Calculations on Hf2ZrGeO8 (space group #121) with PBE0 yield an optical permittivity ε_opt of 4.33, a lowest optical phonon frequency ω_opt(Γ) of 85 cm-1 and a maximum zone-center phonon frequency with LO-TO splitting of 806 cm-1.
Calculations on Ti3Ni4P4 (space group Immm) with r2SCAN yield a D_calc of 6.15 g/cc, an energy above the convex hull of competing phases of 47 meV/atom, a cohesive energy (E_coh) of 5.17 eV atom⁻¹ and a density of states at the Fermi level of 0.57 per eV per atom.
Calculations on Nb5Sb4 (space group I4/m) with r2SCAN yield a volume per atom of 21.5 Å^3/atom. Experimentally, it has a volume of 21.02 Å³/atom (diffraction).
With r2SCAN, we obtain for TiW7 (space group #229) a ΔEf of -0.06 eV atom⁻¹.
Calculations on Li2CN2 (space group #139) with r2SCAN with the gap of HSE06, with independent particles yield a highest principal refractive index n_max (λ → ∞) of 2.02 and a Wemple–DiDomenico oscillator energy of 8.6 eV.
With r2SCAN, we obtain for the (10-1) surface of Sr3AgZn (space group P21/m) a γ_surf of 0.50 J/m2.
Calculations on Li2HgBi (space group #216) with r2SCAN+rVV10 yield a current spin polarisation (positive for majority spin) of 0.00 %, a root mean square Fermi velocity of 5.54 10⁵ m/s, a smallest principal value of the plasma frequency tensor of 4.65 eV, a ρλ product of 13.2 10⁻¹⁶ Ω m², a product of bulk resistivity and mean free path along the most favourable axis of 13.2 10⁻¹⁶ Ω m² and a ρλ figure of merit along the least favorable axis of 13.2 10⁻¹⁶ Ω m².
With r2SCAN+rVV10, we obtain for the (130) surface plane of Cd2ZnTe3 (space group #44) a γ_surf of 0.47 J/m2.
Calculations on Mn2FeTaO6 (space group #146) (temperature: 300) with r2SCAN (remark: without scattering by spins) yield a highest directional κL at 300 K (r2SCAN) of 5.59 W/(m K), a Tr(κL)/3 of the isotopically pure material at 300 K (BTE, r2SCAN functional) of 5.32 W/(m K), a κL along a at 300 K (BTE, r2SCAN) of 5.59 W/(m K), a component of the lattice thermal conductivity tensor along b at 300 K (DFT-r2SCAN, BTE) of 5.59 W/(m K) and a κL along c at 300 K (r2SCAN-BTE) of 4.78 W/(m K).
Calculations on MgCdSi2P4 (space group #82) with an optimally tuned hybrid with spin-orbit coupling yield a calculated band gap of 2.24 eV.
With r2SCAN, we obtain for orthorhombic perovskite LaCrO3 a phonon mean free path at 50% cumulative lattice thermal conductivity at 300 K (BTE, r2SCAN) of 49.6 nm and a τ_4ph⁻¹/τ_tot⁻¹ for heat-carrying modes (r2SCAN-BTE, T = 300 K) of 6.2 %.
With r2SCAN, we obtain for Hf4AlC2 (space group P63/mmc) a principal plasma energy ratio ħω_p,mid/ħω_p,max of 1, a solar-weighted absorptance of a planar surface of 47 %, a T_vis (daylight, 10 nm thick film) of 35 %, a LSPR quality factor −ε′/ε″ (λ = 633 nm) of 0.08, a 633 nm reflectivity of 52 % and a polarised reflectance contrast ΔR at 633 nm of 3 points.
With r2SCAN, we obtain for Pd2In3 (space group #164) an intrinsic resistivity at 300 K of 8.8 μΩ cm.
Calculations on TlAgTe3 (space group #15) with r2SCAN yield a calculated band gap of 0.70 eV.
With Meep, on r2SCAN, we obtain for Ga2Hf5N3 (space group #166) a wire-grid polarizer extinction ratio at 365 nm of 24.5 dB and an optical transmission through the wire-grid polarizer (WGP) at 365 nm of 66 %.
Calculations on TbMgPd (space group #189) with r2SCAN yield a ΔEf of -0.70 eV atom⁻¹.
With r2SCAN, from the optical spectrum, we obtain for Fe13Ga3 (space group #38) a plasma frequency of the Drude term of 4.48 eV.
Calculations on LaMnSi2 (space group Cmcm) with r2SCAN yield a G-modulus of 62 GPa and a Young modulus of 150 GPa.
Calculations on SrTi(PO4)2 (space group #15) with HSE06 yield a volume per atom of 13.1 Å^3/atom. In the lab, it shows a volume of 12.90 Å³/atom (293 K, diffraction).
Calculations on Y3Co4 (space group #12) (double counting: fixed, bands: r2scan, kelvin: 600, wavelength: 5000) with r2SCAN+DMFT at 600 K with a fixed double counting yield a paramagnetic gap from the DMFT optics calculation of 0.0 eV, a 5000 nm optical reflectivity within DMFT of 79 %, a DMFT-calculated linear absorption coefficient for 5000 nm light of 21.9 per μm, a ratio of DMFT to DFT optical spectral weight up to 0.5 eV of 103 %, a solar-weighted absorptance of a smooth, flat surface from dynamical mean-field theory of 40.3 % and a DMFT-calculated visible light transmission (VLT) through a 10 nm metal layer of 22 %.
Calculations on Mg2CdSe3 (space group Cmc21) (temperature: 300) with Boltzmann equation in r2SCAN+rVV10 yield a BTE-calculated mean phonon thermal conductivity κph at 300 K using the r²SCAN functional of 5.41 W/(m K), a κ_lat along the lowest-conductivity axis (T = 300 K, BTE, r²SCAN) of 4.89 W/(m K), a ratio of largest to smallest principal lattice thermal conductivity at 300 K from the phonon Boltzmann equation at the r²SCAN level of 1.28, a r2SCAN+vdW average phonon linewidth-to-frequency ratio at 300 K of 1.0 % and a ratio of coherence conductivity κc to total lattice thermal conductivity κL at 300 K (BTE with the r2SCAN functional) of 1.72 %.
With r2SCAN+rVV10, we obtain for Mg4TeSe2S (space group #166) a D_calc of 4.11 g/cc, an energy above the convex hull of competing phases of 54 meV/atom and a cohesive energy (E_coh) of 3.65 eV atom⁻¹.
With r2SCAN, with independent particles, we obtain for Cu (space group Fm-3m) a film k at 193 nm of 1.64 and a film refractive index at 193 nm of 1.05.
With r2SCAN, we obtain for CrN2 (space group #194) a κL along a at 300 K (BTE, r2SCAN) of 165.84 W/(m K), a component of the lattice thermal conductivity tensor along b at 300 K (DFT-r2SCAN, BTE) of 165.84 W/(m K), a κL along c at 300 K (r2SCAN-BTE) of 203.99 W/(m K), a phonon mean free path at 50% cumulative lattice thermal conductivity at 300 K (BTE, r2SCAN) of 141.6 nm, a Tr(κL)/3 of the isotopically pure material at 300 K (BTE, r2SCAN functional) of 191.32 W/(m K) and a τ_4ph⁻¹/τ_tot⁻¹ for heat-carrying modes (r2SCAN-BTE, T = 300 K) of 0.8 %.
With r2SCAN+rVV10, we obtain for the (0001) surface of CaGa2H2 (space group P-3m1) a γ_surf of 0.85 J/m2.
Calculations on Al7BN8 (space group #8) with HSE06 yield a calculated band gap of 5.08 eV.
Calculations on the (110) surface of Hf3TiSn4O12 (space group Pm) with r2SCAN (remark: perhaps lowered by a distortion) yield a γ_surf of 0.88 J/m2.
Calculations on SrLaFeSnO6 (space group #7) with Boltzmann equation in r2SCAN+U yield a wave-like tunneling fraction of the lattice thermal conductivity at 300 K from the Boltzmann transport equation with r2SCAN+U of 12.57 % and an average frequency-normalised phonon broadening at 300 K from r2SCAN+U Boltzmann transport calculations of 2.84 %.
Calculations on Cu3ScO6 (space group #65) with r2SCAN+U yield a magnetic moment of 0.00 Bohr magnetons per atom.
Calculations on NaCuGe (space group #139) with r2SCAN yield a D_calc of 4.56 g/cc, an energy above the convex hull of competing phases of 11 meV/atom, a cohesive energy (E_coh) of 3.08 eV atom⁻¹ and a density of states at the Fermi level of 0.16 per eV per atom.
With phonons at Γ and the response to a field (r2SCAN+rVV10), we obtain for Bi4Te5S (space group R-3m) (temperature: 600, bands: hse06, carriers: holes, doping: 19) an ε_static as supplied to AMSET of 69.7 and an effective polar-mode energy Epo of 19 meV.
With r2SCAN+rVV10, we obtain for Mg6GaGe2 (space group Immm) an incompressibility of 53 GPa.